BEEF-vdW predicts that Ca3Cd2Al (space group P4/mmm) has a DOS near E_F (about ±0.2 eV) of 0.605 states/eV per atom.

DFT-r2SCAN gives hexagonal iridium zinc germanide (IrZn₂Ge) (space group P6₃/mmc) a DOS near E_F (about ±0.2 eV) of 0.183 states/eV per atom.

DFT-HSE06 predicts that Au3Zn2Al (space group Cmmm) (at 10 GPa) has a DOS near E_F (about ±0.2 eV) of 0.160 states/eV per atom.

DFT-PBEsol gives SrRu2Si2 (space group I4/mmm) a DOS near E_F (about ±0.2 eV) of 0.407 states/eV per atom, a G_VRH of 68.59 GPa, a Hill-averaged Young's modulus of 165.1 GPa, a C11 of 225.5 GPa, a C12 of 76.55 GPa and a C13 of 49.62 GPa.

r2SCAN+rVV10 gives tetragonal Ni-Cu compound NiCu₄ (space group I4/m) (+2.4% equibiaxial strain in (001)) a DOS near E_F (about ±0.2 eV) of 0.413 states/eV per atom, a strain energy per atom of 5.459 meV/atom and an average in-plane stress (σ_xx + σ_yy)/2 (tensile > 0) of 3.087 GPa.

DFT-r2SCAN gives orthorhombic Hf₃NbCN₃ (space group Pmmm) (same cell size and shape as Hf₃ZrCN₃) a DOS near E_F (about ±0.2 eV) of 0.303 states/eV per atom.

GAM gives orthorhombic titanium molybdenum nitride (TiMoN) (space group Imma) a DOS near E_F (about ±0.2 eV) of 0.645 states/eV per atom.

optB86b-vdW gives monoclinic zirconium tin selenide (ZrSn₂Se₆) (space group C2/m) (same cell size and shape as ZrSn₂S₆) a DOS near E_F (about ±0.2 eV) of 0.190 states/eV per atom.

DFT-HSE06 gives Sb3AlN3P (space group P3m1) (on the lattice of In3AlN3P) a DOS near E_F (about ±0.2 eV) of 0.255 states/eV per atom.

r2SCAN-L predicts that TiV3C2N2 (space group I4/mmm) (on the lattice of TiNb3C2N2) has a DOS near E_F (about ±0.2 eV) of 0.860 states/eV per atom.

HISS gives Sc4SnN2Se (space group P-6m2) a DOS near E_F (about ±0.2 eV) of 0.284 states/eV per atom.

r2SCAN+SOC predicts that tetragonal Mg-Mn-Co compound MgMnCo₂ (space group P4/mmm) (biaxially strained by -2.25% in the (001) plane, cell otherwise fixed) has a DOS near E_F (about ±0.2 eV) of 0.763 states/eV per atom, a maximum site-projected spin moment of 2.513 Bohr magnetons and a magnitude of the largest atomic orbital magnetic moment of 0.018 Bohr magnetons.

rVV10 gives monoclinic MoTeS₄ (space group P2/m) (remark: doubtful: it relaxed to a cell whose proportions differ from the given one's by over 8%) a DOS near E_F (about ±0.2 eV) of 0.510 states/eV per atom, a spin polarization near the Fermi level of -16.30 %, a G_VRH of 16.57 GPa, a Hill-averaged Young's modulus of 43.45 GPa, a maximum site-projected spin moment of 0.552 Bohr magnetons and a ν_VRH of 0.311.

DFT-r2SCAN predicts that monoclinic Al-Rh compound Al₂Rh (space group C2/m) has a DOS near E_F (about ±0.2 eV) of 0.423 states/eV per atom, a Drude plasma energy ħω_p averaged over directions of 5.050 eV and a mean ρ_0 × λ over crystal directions of 11.94 10⁻¹⁶ Ω m².

BEEF-vdW gives L10 CoPt (space group P4/mmm) (ε_[110] = -2.4%, uniaxial) a DOS near E_F (about ±0.2 eV) of 1.094 states/eV per atom, a mean Fermi speed of 3.842 10⁵ m/s, a spin polarization near the Fermi level of -65.73 %, a maximum site-projected spin moment of 1.930 Bohr magnetons, a strain energy per atom of 4.225 meV/atom and a stress along the uniaxial loading direction (positive for tension) of -4.181 GPa. In experiments on CoPt (P4/mmm), the ordered moment is 1.7 μB (for Co, on a powder).

PBEsol+SOC predicts that TcPd2PtO6 (space group Cmmm) has a DOS near E_F (about ±0.2 eV) of 0.634 states/eV per atom.